Computed values

Ge1 Ru5 [P2/m, no. 10] (uniaxially strained by -1% along [010]) was studied in HISS, where its volume equals 13.3 Å³/atom.
Within PBEsol, In1 Ni5 [C2/m, no. 12] is found to have a volume of 11.8 Å³/atom.
Within r2SCAN, A15 Nb₃Bi is found to have a volume of 19.2 Å³/atom.
Al1 Ga2 N1 Sb2 [Imm2, no. 44] was studied in PBEsol, where its volume equals 21.0 Å³/atom.
As1 Cu1 Mn1 [P4/nmm, no. 129] ((001) plane strained biaxially by -1%) was studied in HSE12 (remark: not the ground state; doubtful: it relaxed to a cell whose proportions differ from the given one's by over 8%), where its volume equals 16.2 Å³/atom.
Within rev-vdW-DF2, Au1 Cu1 Pd1 Sn1 [I-4m2, no. 119] (remark: doubtful: it relaxed to a cell whose proportions differ from the given one's by over 8%) is found to have a volume of 17.0 Å³/atom.
O4 Sn1 Zn2 [I-42d, no. 122] was studied in HSE06, where its volume equals 13.3 Å³/atom.
ordered Si₀.₅Ge₀.₂₅Sn₀.₂₅ [Cm, no. 8] (uniaxially strained by -1.5% along [010]) was studied in BEEF-vdW, where its volume equals 25.7 Å³/atom.
Li5AgCu4 [Cmmm] was studied in PET-MAD-S 1.6 (machine-learned potential), where its volume equals 13.7 Å³/atom.
Within HSE06, Cu1 Rh1 Zr4 [P4/mmm, no. 123] is found to have a volume of 19.4 Å³/atom.
Within PBEsol, Au5 Pd1 [P4/mmm, no. 123] is found to have a volume of 16.6 Å³/atom.
Within MACE-MPA-0 (machine-learned potential), As1 Hg1 P1 [R3m, no. 160] (remark: doubtful: it relaxed to a cell whose proportions differ from the given one's by over 8%) is found to have a volume of 28.7 Å³/atom.
Experimentally, unstrained SrCl2 (Fm-3m) has a volume of 28.30 Å³/atom (diffraction). fluorite-type SrCl₂ (uniaxially strained by -1.6% along [110]) was studied in rev-vdW-DF2, where its volume equals 28.5 Å³/atom.
Within LDA, Cd2 Hg1 Te4 Zn1 [Pm, no. 6] is found to have a volume of 31.9 Å³/atom.
Measurements on unstrained Bi2 O6 W1 (Pca21) find a volume of 13.53 Å³/atom (296 K, diffraction). Bi2 O6 W1 [Aea2, no. 41] (uniaxially strained by -2.25% along [010]) was studied in PBEsol, where its volume equals 13.6 Å³/atom.
Within PBEsol, AuGaTe2 [I-42d] is found to have a volume of 29.5 Å³/atom.
Within PBEsol, Ca4Sn3As5 [Cm] is found to have a volume of 23.7 Å³/atom.
Within PBEsol, Cl1 F1 K2 [R-3m, no. 166] is found to have a volume of 24.0 Å³/atom.
Mo1 Ni5 [Cmmm, no. 65] was studied in LDA, where its volume equals 10.8 Å³/atom.
Nb1 Pt1 [P4/nmm, no. 129] was studied in MS-PBEl, where its volume equals 16.3 Å³/atom.
ordered Sc₂Se₁.₇₅S₁.₂₅ [C2, no. 5] was studied in PBEsol, where its volume equals 22.0 Å³/atom.
Mg1 Pd1 Sr1 Zn1 [R3m, no. 160] was studied in PBEsol, where its volume equals 23.8 Å³/atom.
Within HSE06, Al1 As4 Ga1 In4 P2 [P1, no. 1] is found to have a volume of 25.5 Å³/atom.
Within SevenNet-0 (machine-learned potential), Al1 Ni4 Zn3 [I4/mmm, no. 139] is found to have a volume of 12.1 Å³/atom.